Within DFT (PBE), AlInCu2O4 (P2/m) (-2.4% biaxial strain in (001), no Poisson relaxation) is found to have a hole effective mass (harmonic mean over directions) of 1.094 m₀, an energy difference ΔE with respect to the unstrained lattice of 13.89 meV per atom and an average in-plane normal stress (+ tensile, − compressive) of -7.641 GPa.
Zr2SbAs3S12 (Pm) was studied in BLYP, where its electron effective mass equals 0.46 m₀.
Ta3TiVC5 (I4mm) (+0.75% uniaxial strain along [001]) was studied in DFT (PBE), where its mean ε_trans equals -0.112 %.
zinc germanium nitride (Pna2_1) (constrained to the ZnSiN2 lattice) was studied in DFT (PBE), where its hole effective mass (harmonic mean over directions) equals 0.555 m₀.
Mn3AlC (Pm-3m) was studied in DFT (PBE), where its mean atomic volume equals 11.0 A^3/atom.
Within DFT-LDA, InGaAlP3 (Imm2) (-1.5% biaxial strain in the (001) plane) is found to have an electron effective mass of 0.12 m₀.
Within DFT (PBEsol), B2NP (R3m) (remark: doubtful: it includes the strain energy of another functional's geometry) is found to have an E_f of -0.35 eV per atom.
Within DFT (PBE), LaKSi4 (Pmmm) (+1% (100) biaxial strain) (remark: doubtful) is found to have an energy difference ΔE with respect to the unstrained lattice of 1.218 meV per atom.
Within DFT (PBE), Pb4C3Ge (P-43m) (under uniaxial strain of +1.5% in the [110] direction) is found to have a mass per unit volume of 8.664 g/cc, an average nearest-neighbour interatomic distance of 2.415 Å, a shortest bond length from Ge to its first coordination sphere of 2.617 Å, a maximum first-shell Ge–neighbour separation r_max of 2.623 Å and a mean ε_trans of -0.400 %.
In experiments on In2O3 (R-3c), the volume is 12.61 Å³/atom (diffraction). corundum-type In2O3 (R-3c) was studied in SevenNet-0 (machine-learned potential), where its mean atomic volume equals 13.3 A^3/atom.
ReMoS4 (P-6m2) was studied in DFT (PBEsol), where its net spin moment equals 0.00 μB per atom.
Within DFT (PBE), Zn2Mg5O7 (C2/m) is found to have an E_f of -2.32 eV per atom.
LaNd (R-3m) (-1.5% (0001) biaxial strain) was studied in MACE-MPA-0 (machine-learned potential), where its mean atomic volume equals 35.3 A^3/atom.
As measured, CeVO3 (Pm-3m) has a volume of 11.86 Å³/atom (diffraction). Within PET-OMat-S (machine-learned potential), cerium(III) vanadium(III) oxide (Pm-3m) is found to have a mean atomic volume of 12.2 A^3/atom.
Al3P2As (P3m1) (-1% uniaxial strain along [0001]) was studied in DFT (PBE) (remark: without LO-TO splitting), where its ω_max(Γ) equals 459 cm-1.
Within r2SCAN meta-GGA, ReTaS2Te2 (Imm2) (+1.5% (010) biaxial strain) is found to have a mean atomic volume of 23.5 A^3/atom.